Compound  Symmetry  System  Method  Remark  Result  expt.
ZnSe  Pmmn  -  DFT (PBEsol)  -  V/N 24.3 A^3/atom  ZnSe (F-43m): volume 22.55 Å³/atom (diffraction)
PtNi3Ge2  P4mm  Ga substituting for Ge (next to 5 Ni and 4 Pt), 25% Ga  HSE06 hybrid DFT  -  average DOS within approximately ±0.4 eV of the Fermi level 0.184 states/eV per atom  -
Rh2Pt7(10-10) surface  P-31m  12.4 Å thick film  HSE06 hybrid DFT  doubtful: it includes the strain energy of another functional's geometry  surface energy γ 2.06 J/m2  -
GaBP2  P3m1  (11-20) surface, 8.7 Å film  r2SCAN meta-GGA  -  EA 4.29 eV  -
CoPt2Ni  Pmm2  -  PBEsol+DMFT  -  largest local d moment surviving at long times in the paramagnet 1.461 μB; maximum equal-time d-shell moment 1.868 μB; m*/m_band 2.633  -
Na2ZrCl6  R-3  sheet, 4 layers  r2SCAN+D3(BJ)-ATM  -  E_vac − E_VBM 8.38 eV  -
Ag2HgGeS2Te2  Fmm2  V_Ge⁰ defect, calculated in a cell of 32 atoms  r2SCAN meta-GGA  -  maximum host-atom displacement 0.648 angstrom  -
LuZnSn2  -  (100) film, about 8 Å thick, with Y for the outermost Lu  DFT (PBEsol)  -  work function Φ 3.84 eV  -
ZrPtSe2Te2  P-3m1  Se_Te⁰ defect, 24-atom simulation cell, with respect to the elemental phases  r2SCAN+rVV10  -  formation energy -0.05 eV  -
TaIr  Pmma  As_Ir defect (site 1 of 2), 1/12 substitution  DFT (PBEsol)  -  average DOS within approximately ±0.4 eV of the Fermi level 0.718 states/eV per atom  -
A15 V3Pd  -  Ca_V defect, dopant: Ca, 8.33%  DFT (PBEsol)  -  a 4.826 angstrom; average distance from the dopant site to its 14 nearest neighbors 2.871 angstrom; relative change in volume per atom 4.838 %  -
MnFePt2Ni12  P4/mmm  V_Ni⁰ defect (next to 2 Fe, 8 Ni and 2 Pt), 32-atom simulation cell, with respect to the elemental phases  MACE-MPA-0 (machine-learned potential)  -  formation energy 1.52 eV  -